Simulation summary

compound; space group; system; experiment; functional; atomic volume [Å3/atom]
Co5Ga; Cmmm; -; -; MACE-MPA-0 (machine-learned potential); 11.4
WCo3In2; P4/mmm, no. 123; -; -; SCAN+rVV10; 13.8
TaVAl; Imma, no. 74; -; -; HSE06; 15.3
CuZn2GaS4; I-4, no. 82; -; CuZn2GaS4 (I-42m): volume 19.03 Å³/atom (299 K, diffraction); r2SCAN; 19.1
TaGe; Fm-3m, no. 225; -; -; HSE06; 17.8
WMoPt2; I4/mmm; -; -; PBEsol; 15.0
LuTaP2; P63/mmc, no. 194; -; -; HISS; 17.8
LaNb2Ru3; P4/mmm, no. 123; biaxial ε_∥ = +1.6%, (100) plane; -; HSE06; 18.2